Simulation summary

Na2LiN3O6 (Imm2) | r2SCAN0 | theoretical band gap: 5.14 eV
tantalum phosphide (TaP) (I4_1md), (110) facet, 8.3 Å film | HSEsol (remark: doubtful: the step to a band edge, which was taken from another method's bands, may not hold here) | theoretical band gap: 0.29 eV [experiment: bulk TaP (I41md): band gap 0 eV (metallic, no gap)]
Hf2SSe2Te (Pm), isolated sheet, 1 layer | rev-vdW-DF2 (remark: doubtful: the gap is so narrow that the bands may be crossed or inverted) | theoretical band gap: 0.02 eV
hexagonal Na3P (P63/mmc), (0001) surface, 17.5 Å film | HSE06@PBE (remark: doubtful: the k-mesh, or the interpolation on it, may be too coarse) | theoretical band gap: 1.10 eV
rutile TiO2 (P42/mnm) | DFT (LDA) | theoretical band gap: 1.86 eV [experiment: band gap 3.06 eV (rutile, 298 K)]
MnSb2F12 (P-1), sheet, 2 layers | r2SCAN+rVV10 | theoretical band gap: 2.62 eV
MoSeTe, isolated sheet | DFT-PBEsol | theoretical band gap: 1.37 eV
HfZrSnS6, sheet | DFT (r2SCAN) | theoretical band gap: 1.08 eV